Computed values

## NbLiO2 (space group P63/mmc, hexagonal), (11-20) plane strained biaxially by +2.4%
LDA results
energy relative to the unstrained cell: 11.79 meV/atom
mean in-plane stress, positive in tension: 8.146 GPa

## InTl2KBr4 (space group P2/m, monoclinic), (100) plane strained biaxially by -0.8%
PBE0 results
calculated smallest direct gap: 3.146 eV

## Bi2Lu5LaO6 (space group Cm, monoclinic)
MACE-MPA-0 (machine-learned potential) results
remark: doubtful: it relaxed to a cell whose proportions differ from the given one's by over 8%
formation energy: -2.90 eV/atom

## Cu2YLaO2Te2 (space group P4mm, tetragonal)
MACE-MPA-0 (machine-learned potential) results
volume: 19.7 Å³/atom

## perovskite SnCaO3
PBEsol results
remark: without LO-TO splitting
highest zone-center phonon: 692 cm-1

## NbCd2YO6 (space group R3, rhombohedral)
r2SCAN results
electron effective mass: 0.46 m_e

## ZnCaBa2C4O12 (space group Pm, monoclinic)
r2SCAN results
formation energy: -2.21 eV/atom

## tetragonal NbYO4 (space group I41/a, tetragonal), (001) plane strained biaxially by +0.8%
r2SCAN results
static dielectric constant: 18.4

## MoTa2B4 (space group Immm, orthorhombic)
r2SCAN results
formation energy: -0.64 eV/atom

## Ga3AlPt4Ge4 (space group P-43m, cubic)
r2SCAN results
lattice constant a: 5.957 Å
density: 10.27 g/cm³
mean distance to the nearest neighbour: 2.568 Å
shortest distance from Al to its first shell of neighbours: 2.545 Å
longest distance from Al to its first shell of neighbours: 2.545 Å

## PtRh2Hf (space group P4/mmm, tetragonal)
HSE12 results
density of states within about 0.2 eV of the Fermi level: 0.360 states/eV per atom
mean Fermi velocity: 6.885 10⁵ m/s

## AgTlSe (space group Pnma)
PBEsol results
volume: 23.4 Å³/atom
measured: volume = 25.11 Å³/atom (diffraction)